Calculated properties

intermetallic LiPt2Al(111) surface (Fm-3m) | r2SCAN | surface energy σ 1.5 J m-2
Na3ScBr6 (sodium scandium bromide) (R3) | r2SCAN+rVV10 | computed band-gap energy 3.7 eV
intermetallic NiAl (P2_13) | r2SCAN | computed band-gap energy 0.0 eV [experiment: NiAl (CsCl structure, Pm-3m): band gap = 0 eV (metallic, no gap)]
As2O3 (I-43d) | r2SCAN | ε_elec from r2SCAN 3.73
Ti4CH3(0001) surface (R-3m) | r2SCAN+rVV10 | surface energy σ 1.7 J m-2
Na3DyCl6 (sodium dysprosium chloride) (C2), temperature: 1200 | PET-OMat corrected by r2SCAN+rVV10, by classical dynamics at 300 K | linear CTE at room temperature (MD, DFT-corrected potential) 40.6 ppm/°C
Y2Ge3Cl12 (P-3) | r2SCAN+D4 | computed band-gap energy 3.5 eV
hexagonal 4H-SiC with Al at a doping level of 10^17.5 cm⁻³ (growth conditions: 2175 °C, anion share 1) | Our DFT code (r2SCAN) | decimal logarithm of the hole number density per cubic centimetre 17.09 | acceptor binding energy 0.160 eV | log₁₀(compensating charge density/cm⁻³) 13.62 | supersaturation of the dopant -2.21 eV
YSnF7 (yttrium tin fluoride) (Imm2) | r2SCAN | volume per atom 15 Å^3/atom [experiment: YSnF7 (P21): volume = 14.43 Å³/atom (293 K, diffraction)]
Pd3Au-covered Pt(111) subjected to +1.5% strain at T = 400 °C | VASP (RPBE) | centre of gravity of the d band -1.58 eV | lowest swap energy with the first subsurface layer 0.06 eV | energy change upon adsorption of CO -1.43 eV | M-CO stretch of top-site CO 440 1/cm
ScTiRu2 (Fm-3m), (111) surface | r2SCAN+rVV10 | surface energy σ 2.9 J m-2
NiAs-type PtSb | PBE | volumetric mass density 12.25 g/cc | formation energy with respect to competing phases -11 meV/atom | cohesive energy 4.52 eV/atom | density of states at the Fermi energy 0.49 per eV per atom
BaPrFe2Si6 (P4mm) | r2SCAN (remark: 4f moments left out; the magnetic order is undecided) | max. atomic moment 2.00 μB | μ_0M_s 0.16 T | magnitude of the spin polarization at the Fermi level 16 % | lowest energy among non-FM spin configurations, referenced to FM 1 meV per magnetic atom
ThRu2Si2 (thorium ruthenium silicide) (I4/mmm), (001) face | RPBE | RPBE adsorption energy of N -0.61 eV
GaSb with 45% GaAs, doped with 10^20 cm⁻³ Zn, grown at 700 °C with anion share 0.5 and 10^−1 bar of hydrogen, annealed at 450 °C | Our DFT code (r2SCAN) | decimal logarithm of the hole number density per cubic centimetre 20.00 | log₁₀(compensating charge density/cm⁻³) 13.17 | supersaturation of the dopant -0.391 eV
Rb3NaW2O8 (rubidium sodium tungsten oxide) (P-3m1) | r2SCAN | ε_elec from r2SCAN 2.60
Zn2ThGe4O12 (C2/m) | r2SCAN | net spin moment 0.0 μB per atom
TlAsF6 (R-3) | r2SCAN | E_form -2.3 eV/atom
ScO(OH) (Pmn21) | r2SCAN+rVV10 | net spin moment 0.0 μB per atom
BaCaRuSi (barium calcium ruthenium silicide) (P4/nmm) | r2SCAN+rVV10 | volumetric mass density 4.27 g/cc | cohesive energy 4.46 eV/atom
rock-salt CeN | r2SCAN (remark: the magnetic order is undecided) | net spin moment 0.3 μB per atom
CoNiSi (cobalt nickel silicide) (Pnma) | r2SCAN (remark: the magnetic order is undecided) | max. atomic moment 1.20 μB | μ_0M_s 0.00 T | magnitude of the spin polarization at the Fermi level 0.0 % | lowest energy among non-FM spin configurations, referenced to FM -2 meV per magnetic atom
Ba4Pd5P3 (barium palladium phosphide) (P1) | r2SCAN | volumetric mass density 6.26 g/cc | formation energy with respect to competing phases 75 meV/atom | cohesive energy 4.15 eV/atom | density of states at the Fermi energy 0.48 per eV per atom
tetragonal LiErO2 | HSE06 (remark: 4f levels left out) | computed band-gap energy 6.0 eV